tetragonal SnZrBa2O6 in P4/mmm, No. 123, uniaxial strain ε = +3% along [001]; HSE06@PBE; computed band gap: 3.6 eV; vs experimental value: unstrained BaZr0.5Sn0.5O3 (alloy, Pm-3m): band gap = 4.2 eV (UV-vis diffuse reflectance at room temperature)
trigonal MoWS2Se2 in P3m1, No. 156; GW (G₀W₀@PBEsol); computed band gap: 1.1 eV; vs experimental value: MoWS2Se2 (alloy, P63/mmc): optical gap = 1.74 eV (nanostructure, UV-Vis absorbance)
cubic SnMn3C in Pm-3m, No. 221, ε_biax = +2.4% in the (111) plane; WC; computed band gap: 0.0 eV; vs experimental value: unstrained SnMn3C (Pm-3m): band gap = 0 eV (a metal, no gap)
Pt2PdNiSi4 in Pm, +2.4% biaxial strain in the (100) plane; PBEsol; computed band gap: 0.0 eV
trigonal Ge2V2Te5 in P-3m1, No. 164, with the lattice vectors of Ge2Sb2Te5; LDA; computed band gap: 0.0 eV
GeWO5 in I4mm, at 2 GPa; GLLB-SC; computed band gap: 3.7 eV
hexagonal Li8SnO6 (octalithium stannate) in P63cm, No. 185; r2SCAN; computed band gap: 3.0 eV
HfO2 in Pbca; HSEsol; computed band gap: 5.8 eV; vs experimental value: HfO2 (phase not stated): band gap = 5.6 eV (approximate, gate dielectric)
Co6Nb7 μ phase, ε_biax = +4.5% in the (0001) plane; PBE; computed band gap: 0.0 eV
BaSrZrTiO6 in Pmmm; PBE; computed band gap: 2.3 eV
monoclinic SnSi6C3 in Cm, No. 8, shear strain of +1.8% between the [100] and [010] directions; PBEsol; computed band gap: 0.0 eV
orthorhombic GeSnO4 in Cmmm, No. 65; rSCAN; computed band gap: 1.6 eV
monoclinic AlSc4N5 in C2/m, No. 12; HSE06; computed band gap: 1.3 eV
NbHfSe4, two-dimensional structure, uniaxially strained in-plane by +1%, normal to a shortest lattice vector, remaining dimensions unchanged; PBEsol+SOC; computed band gap: 0.0 eV
H4NF Ih, ε_biax = +1% in the (0001) plane; r2SCAN; computed band gap: 6.5 eV
Al3GaO6 in R3; HSE06@PBE; computed band gap: 6.3 eV; vs experimental value: Al3GaO6 (alloy, R-3c): band gap = 7.88 eV (film, XPS energy-loss onset)